r²SCAN+rVV10 run on Nb2SeS3 (R-3m) finished: volume = 20.7 Å³/atom
r²SCAN+U run on BaCoOsO6 (P312) finished: volume = 14.1 Å³/atom
r²SCAN+U run on SrCuHg2F8 (#2) finished: volume = 14.3 Å³/atom
r²SCAN run on KInF3 (#12) finished: volume = 18.5 Å³/atom
r²SCAN+rVV10 run on Mn2Zr3Se8 (#12) finished: volume = 24.3 Å³/atom
r²SCAN run on SnTa(PO4)3 (#161) finished: volume = 14.3 Å³/atom
r²SCAN+U run on Na2BaCoV2O8 (#147) finished: volume = 13.3 Å³/atom; vs experiment: Na2BaCoV2O8 (P-3m1): volume 13.47 Å³/atom (293 K, diffraction)
r²SCAN run on RbBF4 (#63) finished: volume = 18.0 Å³/atom; vs experiment: RbBF4 (Pnma): volume 15.61 Å³/atom (diffraction)
r²SCAN run on SmPt2Ge2 (#129) finished: volume = 18.7 Å³/atom
r²SCAN+rVV10 run on Rb3Ac2ScS6 (#12) finished: volume = 29.7 Å³/atom
r²SCAN run on RbGa(HPO3)2 (#186) finished: volume = 12.8 Å³/atom
r²SCAN+rVV10 run on C12H17ClN3O6 (#43) finished: volume = 9.2 Å³/atom
r²SCAN run on MnNiZn2 (I4/mmm) finished: volume = 12.8 Å³/atom
r²SCAN+rVV10 run on CaLa2Te3 (Immm) finished: volume = 33.1 Å³/atom
r²SCAN run on Tl3Mg2SnF9 (P-3m1) finished: volume = 15.4 Å³/atom
r²SCAN run on Bi3Pt3O11 (#201) finished: volume = 12.2 Å³/atom
r²SCAN run on Zn3Al2 (P21/m) finished: volume = 15.1 Å³/atom
r²SCAN run on HfIr6Si4 (P-6m2) finished: volume = 14.4 Å³/atom
r²SCAN run on Ba3LuB9O18 (#176) finished: volume = 12.1 Å³/atom
r²SCAN run on MgCrIn5 (#123) finished: volume = 23.8 Å³/atom
r²SCAN run on Pt9AgSn2 (#123) finished: volume = 16.1 Å³/atom
r²SCAN+rVV10 run on Cs6RaCl8 (#225) finished: volume = 44.5 Å³/atom
r²SCAN run on La3Ni2Si3 (#63) finished: volume = 21.9 Å³/atom
r²SCAN run on Cs2Rb3NpO6 (#12) finished: volume = 22.2 Å³/atom